DFT results

[DFT-PBE] MgZrO3 (space group Cm), -1.2% biaxial strain in the (001) plane: strain-induced change in total energy = 3.219 meV/atom, ⟨σ∥⟩ (tension positive) = -3.285 GPa
[optB88-vdW] IrRu2NbO8 (space group No. 44), under 10 GPa: density of states N(E) averaged over approximately EF ± 0.4 eV = 0.457 states/eV per atom
[DFT-PBEsol] L12 Pd3Sc (remark: without LO-TO splitting): highest Γ-point phonon frequency = 218 1/cm
[DFT-PBEsol] L12 FeNi3 (space group No. 221): a-axis lattice constant = 3.488 Å, density ρ = 9.072 g cm⁻³, mean nearest-neighbor separation = 2.467 Å; vs lab value: a = 3.552 Å (ordered Cu3Au type)
[PBE0@PBE] 3C-SiC (space group F-43m): theoretical min. direct gap = 6.397 eV; vs lab value: smallest direct gap = 6.0 eV (cubic, 300 K)
[LAK] TiHfSr2O6 (space group No. 123) (remark: doubtful: it includes the strain energy of another functional's geometry): formation energy = -3.61 eV atom⁻¹
[DFT (LDA)] Na5SbF2 (space group No. 123), under 12 GPa: density of states N(E) averaged over approximately EF ± 0.2 eV = 0.248 states/eV per atom
[SevenNet-0+D3(BJ) (machine-learned potential)] β-Si3N4 (space group P63/m), +1% biaxial strain in the (10-10) plane: strain-induced change in total energy = 2.907 meV/atom, ⟨σ∥⟩ (tension positive) = 4.402 GPa
[PET-OMat-S (machine-learned potential)] Ni2PdPtGe4 (space group No. 6) (remark: without LO-TO splitting): highest Γ-point phonon frequency = 252 1/cm
[DFT-PBE] Ta2NbCrN4 (space group P3m1), -1.5% biaxial strain in the (11-20) plane: mean atomic volume = 12.3 Å3/atom
[DFT-PBEsol] CaF2-type nickel disilicide, ε_[001] = -3%, uniaxial: density ρ = 4.905 g cm⁻³, mean nearest-neighbor separation = 2.330 Å, distance from silicon to the closest atom in its first coordination shell = 2.330 Å, distance from Si to its farthest first-shell neighbor = 2.330 Å, average strain perpendicular to the loading direction = 1.254 %; vs lab value: unstrained NiSi2 (cubic, Fm-3m): density = 4.83 g/cm³ (298 K)
[DFT (LDA)] NbSnTiSe6 (space group No. 8): density of states N(E) averaged over approximately EF ± 0.2 eV = 0.348 states/eV per atom
[DFT-PBE] Ni3Mn3AsP2 (space group No. 174): net spin moment = 0.79 μB/atom
[DFT-PBEsol] MoW3Si8 (space group No. 12), under 10 GPa: distance from W to its farthest first-shell neighbor = 2.588 Å, volumetric strain = -3.938 %
[DFT-PBEsol] AlIn2As3 (space group No. 9), lattice fixed to that of In2AlP3: mean nearest-neighbor separation = 2.427 Å, average As-site bond length (4 nearest neighbors) = 2.486 Å
[TPSS] Y3Si6N11 (space group P4bm), at 9 GPa: theoretical energy gap = 3.08 eV
[DFT-PBEsol] In2Ga2As3Sb (space group R3m), -0.75% uniaxial strain along [0001]: strain-induced change in total energy = 0.575 meV/atom, tension-positive uniaxial stress = -0.788 GPa
[EAM (force field)] CuNiCo2 (space group No. 160): elastic stiffness constant C44 = 57.75 GPa, Poisson's ratio (Voigt–Reuss–Hill average) = 0.314, longitudinal sound speed in the polycrystalline material = 5.302 km s⁻¹, isotropic aggregate VS = 2.763 km s⁻¹, Debye temperature from elastic wave velocities = 411.0 K
[PET-OMat-S (machine-learned potential)] matlockite-type neodymium oxychloride, ε_[100] = +1.5%, uniaxial: mean atomic volume = 19.0 Å3/atom; vs lab value: unstrained NdOCl (P4/nmm): volume = 18.25 Å³/atom (diffraction)
[DFT-PBEsol] CuCl (copper(I) chloride) (space group No. 129): formation energy = -0.39 eV atom⁻¹; vs lab value: CuCl (F-43m): formation enthalpy = -137 kJ/mol (298 K)
[SCAN] PdCo5 (space group No. 155): density of states N(E) averaged over approximately EF ± 0.2 eV = 0.708 states/eV per atom, electron spin polarization in an energy window around EF = -65.28 %, maximum local spin moment = 1.897 μB
[DFT-PBE] GaSb (gallium antimonide) (space group No. 71): mean atomic volume = 24.0 Å3/atom
[DFT-PBEsol] NiPtMnFe (space group No. 47), ε_biax = +1% in the (001) plane: a-axis lattice constant = 3.675 Å, b-axis length = 3.698 Å, lattice constant c = 3.641 Å, density ρ = 12.23 g cm⁻³, mean nearest-neighbor separation = 2.587 Å, distance from nickel to the closest atom in its first coordination shell = 2.587 Å
[DFT-r2SCAN] GaIn3PAs3 (space group No. 25): a-axis lattice constant = 4.191 Å, b-axis length = 4.204 Å, lattice constant c = 11.93 Å, density ρ = 5.292 g cm⁻³, mean nearest-neighbor separation = 2.554 Å
[MACE-MPA-0 (machine-learned potential)] L12 Ag3Au (space group Pm-3m): min. optical phonon freq. at Γ (imag. as negative) = 87.21 1/cm
[DFT (LDA)] In4NAs3 (space group No. 25), ε_biax = -1% in the (010) plane: distance from As to its farthest first-shell neighbor = 2.652 Å, relative change in the (010) interplanar spacing = 0.756 %
[PET-OMat-S (machine-learned potential)] gamma-molybdenum monocarbide (space group No. 187) (remark: without LO-TO splitting): highest Γ-point phonon frequency = 586 1/cm
[DFT-PBEsol] breithauptite (nickel antimonide) (space group No. 194): density of states N(E) averaged over approximately EF ± 0.2 eV = 0.514 states/eV per atom, average electron speed at the Fermi level = 6.678 10⁵ m/s, temperature of fusion (T_fus) = 1298 K; vs lab value: melting point = 1432 K
[GFN1-xTB (tight binding)] Al4InP3As2 (space group No. 160), ε_biax = +1.6% in the (0001) plane: strain-induced change in total energy = 4.617 meV/atom, ⟨σ∥⟩ (tension positive) = 2.022 GPa
[rSCAN] Ti3ZrHfN5 (space group No. 44): density of states N(E) averaged over approximately EF ± 0.2 eV = 0.375 states/eV per atom
[PBE+D3] HgMgI4 (space group No. 115): bulk elastic modulus = 14 GPa
[PBEsol+U] monoclinic titanium monoxide (space group No. 12), ε_biax = -1% in the (001) plane (remark: doubtful: the average over energy may be far from the value at the Fermi level itself, and can even change the other way): density of states N(E) averaged over approximately EF ± 0.2 eV = 0.284 states/eV per atom